First-principles data

CdBeSSe [P3m1] | PBE | bulk modulus K: 57 GPa
NiCu₂AuSn₂ [I4mm] | PET-OMat-S (machine-learned potential) | bulk modulus K: 101 GPa
Nb₄BCTe₂ [P-3m1] | SevenNet-0 (machine-learned potential) | bulk modulus K: 146 GPa
ZrN [P6₃/mmc] | PBE | bulk modulus K: 246 GPa; vs measured: ZrN (Fm-3m): bulk modulus = 248 GPa
Sc₅In₂N₇ [C2/m] | MACE-MPA-0 (machine-learned potential) | bulk modulus K: 179 GPa
Ga3AsSb2 [I-4m2] | PBEsol | bulk modulus K: 56 GPa
Mn₂Fe₂Ni [Fmm2] | PET-OMat-S (machine-learned potential) | bulk modulus K: 157 GPa
TiAs [Fm-3m] | PBEsol | bulk modulus K: 129 GPa
α-Sn | LDA | bulk modulus K: 46 GPa; vs measured: bulk modulus = 43 GPa (diamond cubic (alpha))
Ta₂NbC₃ [Amm2] | SevenNet-0 (machine-learned potential) | bulk modulus K: 265 GPa
HfTiN₂ [P4/mmm] | r2SCAN | bulk modulus K: 290 GPa
TiSiO4 [Pmma] | SevenNet-l3i5 (machine-learned potential) | bulk modulus K: 108 GPa